- delafossite CuGaO2 (R-3m), Ru substituting for Ga, 14.3% Ru: HSE06 calculated largest energy gap near the Fermi level 2.263 eV, calculated highest occupied to lowest unoccupied eigenvalue gap 2.263 eV, M_tot per cell 1 μB, largest atomic spin magnetic moment 0.881 μB [measured: undoped CuGaO2 (R-3m): band gap 2.55 eV (powder, optical absorption)]
- Na2SnBr4 (Cmmm), Tl substituting for Sn, 1 in 4: r²SCAN0 calculated largest energy gap near the Fermi level 2.023 eV, calculated highest occupied to lowest unoccupied eigenvalue gap 1.483 eV, M_tot per cell 1 μB, largest atomic spin magnetic moment 0.286 μB
- Mg2Pb2Se3Te (P1): DD-RSH-CAM calculated largest energy gap near the Fermi level 1.540 eV, calculated highest occupied to lowest unoccupied eigenvalue gap 1.540 eV
- rhombohedral Cd2Zn5S7 (R3m, #160): HSE06 calculated largest energy gap near the Fermi level 2.582 eV, calculated highest occupied to lowest unoccupied eigenvalue gap 2.582 eV
- orthorhombic CN (Pnnm, #58): r²SCAN+D3(BJ)-ATM calculated largest energy gap near the Fermi level 4.154 eV, calculated highest occupied to lowest unoccupied eigenvalue gap 4.154 eV
- tetragonal InAl3As2Sb2 (P-4m2, #115): DD-r²SCANH calculated largest energy gap near the Fermi level 1.769 eV, calculated highest occupied to lowest unoccupied eigenvalue gap 1.769 eV
- anatase TiO2 (I41/amd), Hf substituting for Ti, under -1% of biaxial strain in the (001) plane, 1 in 10: PBE0 calculated largest energy gap near the Fermi level 4.681 eV, calculated highest occupied to lowest unoccupied eigenvalue gap 4.681 eV [measured: undoped TiO2 (anatase, I41/amd): band gap 3.2 eV (bulk)]
- orthorhombic In2Ga2P3As (Amm2, #38), neutral oxygen interstitial, 32 atoms per supercell: HSE06 calculated largest energy gap near the Fermi level 1.544 eV, calculated highest occupied to lowest unoccupied eigenvalue gap 1.544 eV
- monoclinic MgZn3SSe3 (Cm, #8): DD-r²SCANH calculated largest energy gap near the Fermi level 3.409 eV, calculated highest occupied to lowest unoccupied eigenvalue gap 3.409 eV
- SnGe5Te6 (Pm): r2SCAN calculated largest energy gap near the Fermi level 0.562 eV, calculated highest occupied to lowest unoccupied eigenvalue gap 0.562 eV
- tetragonal CaMg6ZnO8 (P4/mmm, #123), neutral missing oxygen atom (next to 2 Ca, 2 Mg and 2 Zn), 32 atoms per supercell: SCAN calculated largest energy gap near the Fermi level 1.480 eV, calculated highest occupied to lowest unoccupied eigenvalue gap 1.122 eV
- orthorhombic In3GaP2As2 (Fmm2, #42): r²SCANh+SOC calculated largest energy gap near the Fermi level 1.077 eV, calculated highest occupied to lowest unoccupied eigenvalue gap 1.077 eV